First-principles data

formula, space group, system, method, remark, theoretical energy band gap [eV], lab value
LaHBrI, R3m, at 1.5 GPa, MS1, -, 3.76, -
F6FeIn, P-1, -0.5% axial strain in the [11-20] direction, PBEsol+DMFT, -, 5.32, -
CoFeGeV, F-43m, -, r2SCAN-L, -, 0.00, -
N2TiW, Pmmn, -, WC, -, 0.00, -
CdS3TeZn3, Cm, "ε = +3% along [100], all other strain components zero", GGA-PBEsol, doubtful: the gap is so narrow that the bands may be crossed or inverted, 0.07, -
CrN (chromium nitride), I4/mmm, -, AM05, -, 0.00, -
ordered PbSe0.5Te0.5, Pmm2, -, HSE, -, 0.82, "PbSe0.5Te0.5 (alloy, Fm-3m): band gap = 0.3 eV (300 K, optical gap)"
Nb3SeTe8, C2/m, +3.38% shear strain between [100] and [010], HSE06+D3(BJ), -, 0.00, -
AlGaInN4Sc, Cm, -, HSE, -, 3.07, -
Au2Pd3Sr, Cmmm, -, r2SCAN+SOC, -, 0.00, -
AgAuBa2Sb2, Pc, -, GGA-PBEsol, -, 0.00, -
O4Sr2Zr, Pbam, -, HSE, -, 5.11, -
Cl6MgRbSb, P312, -, r2SCAN-L, -, 3.56, -
ClFK2, R-3m, -, PBEsol+D3, -, 4.99, -
ordered Hg0.75Zn0.25S, Amm2, pressure: 2 GPa, vdW-DF3-opt2, -, 0.00, -
CrIn2SbO8, Cmmm, on the lattice of MoIn2SbO8, PBEsol+DMFT, -, 0.00, -
Hf2S5SeTi, Cm, +1.5% axial strain in the [100] direction, HSE06+D3(BJ), -, 1.03, -
Al2PtSr, R-3m, -, HSE, -, 0.00, -
MnPb2, I4/mcm, +1.5% shear strain between [110] and [001], MS1, -, 0.00, -
InGa2As3, C2/m, -, BLYP, -, 0.00, -
TaZrSi, I4/mmm, -, HSE, -, 0.00, -
GePtV, P21/m, +4.5% (100) biaxial strain, rVV10, -, 0.00, -
CrMo3Ru2, R-3m, -2.4% (11-20) biaxial strain, r²SCAN, -, 0.00, -
Cu4OS3, I-42m, -, HSE, -, 0.00, -
AlCsTe2, I4/mcm, -, B3PW91, -, 3.15, -
Al5As3PSb, R3m, -, HSE, -, 1.03, -
Co2PtTi3, P4/mmm, -, PBEsol+SOC, -, 0.00, -
LaO6TaTi, P-31c, +1% (0001) biaxial strain, DD-PBE0, -, 5.68, -
zinc-blende gallium nitride, F-43m, -1% (110) biaxial strain, HSE, -, 3.06, "unstrained GaN (zinc blende, F-43m): band gap = 3.28 eV (direct)"
BaGaPd2, R-3m, -, HSE, -, 0.00, -
In4Te3N, Pm-3m, -, DFT-LDA, -, 0.00, -
Cd2SSe4TeZn4, P1, -, HSE, -, 2.13, -